We ran DFT-PBE on rhombohedral BiAlO3 (R32) (remark: without LO-TO splitting) and found that its ω_max(Γ) is 595 cm⁻¹. When trigonal Cd2SSe (P3m1) is calculated with DFT-PBEsol, the mean atomic volume is 26.5 Å3/atom. When tetragonal PrFe4As2 (P4_2/mnm) is calculated with DFT-PBE, the mean atomic volume is 15.6 Å3/atom. When trigonal Al2Ge2O5 (P-3m1) is calculated with DFT (LDA), the mean atomic volume is 10.6 Å3/atom. When GeC (P63/mmc) is calculated with GFN1-xTB (tight binding) (remark: doubtful: it relaxed to a cell whose proportions differ from the given one's by over 8%), the mean atomic volume is 19.2 Å3/atom. We ran DFT-PBE on monoclinic Cd4Bi6ICl (C2) and found that its mean atomic volume is 37.3 Å3/atom. We ran DFT-r2SCAN on a 2D sheet of Ge2Bi3SbTe8 (in-plane εxx = εyy = +1.5%) (remark: doubtful) and found that its E_vac − E_VBM is 5.29 eV. When pyrochlore yttrium zirconate ((001) in-plane biaxial strain of -0.8%) is calculated with DFT-r2SCAN, the mean atomic volume is 13.0 Å3/atom. When monoclinic SnSi11 (Cm) is calculated with DFT-r2SCAN, the directionally averaged hole effective mass (harmonic mean) is 0.214 m_0. When FeCoPt (P3m1) is calculated with DFT (LDA) (remark: doubtful: it includes the strain energy of another functional's geometry), the ΔEf is 0.05 eV per atom. When rhombohedral GaSbTe3 (R3m) (constrained to the InSbTe3 lattice) is calculated with PBE+D3(BJ), the N(E) within ~0.2 eV of EF is 0.317 states/eV per atom, the direction-averaged Drude plasma frequency is 2.055 eV, the bare c-axis plasma frequency ωp,c is 2.099 eV, the direction-averaged resistivity scaling figure of merit (ρ0λ) is 56.82 10⁻¹⁶ Ω m², the in-plane ρλ product is 56.80 10⁻¹⁶ Ω m² and the (ρλ)_c is 56.86 10⁻¹⁶ Ω m². We ran DFT-PBE on HfZrTiN3 (P-6m2) (-1% biaxial strain in the (0001) plane) and found that its strain perpendicular to the (0001) plane is 0.409 %. We ran MACE-MPA-0 (machine-learned potential) on monoclinic HfZr7N8 (C2/m) ((001) in-plane biaxial strain of -1.5%) and found that its mean atomic volume is 12.0 Å3/atom. We ran rVV10 on orthorhombic Sn2SSe (Pmc2_1) and found that its mean atomic volume is 27.5 Å3/atom. We ran DFT (LDA) on monoclinic indium monosulfide (C2/m) and found that its calculated minimum vertical band gap is 1.272 eV. Experimentally, InS (Pnnm) has a smallest direct gap of 2.45 eV (single crystal, 290 K, electroreflectance). When tetragonal scandium tantalate (P-4m2) (at 3 GPa) is calculated with RPBE, the calculated band gap Eg is 2.60 eV.